DFT results

HSE06+D3 run on skippenite (Bi₂Se₂Te) in R-3m, No. 166, (11-20) in-plane biaxial strain of +3% finished: theoretical minimum direct band gap = 1.430 eV, hole conductivity effective mass (directional harmonic mean) = 0.457 m0, energy relative to the unstrained structure = 8.491 meV atom⁻¹, average in-plane stress (σ_xx + σ_yy)/2 (tensile > 0) = 1.349 GPa; vs lab value: unstrained Bi2Se2Te (alloy, R-3m): band gap 0.25 eV (ARPES at 10-80 K)
PET-OMat-S+D3(BJ) (machine-learned potential) run on rhombohedral Br1 Ca4 H1 N2 in R-3m, No. 166 finished: C44 = 31.19 GPa, ν_VRH = 0.220, v_L (polycrystal) = 5.799 km/s, aggregate shear-wave velocity V_S = 3.474 km/s, θ_D from the mean sound velocity = 439.5 K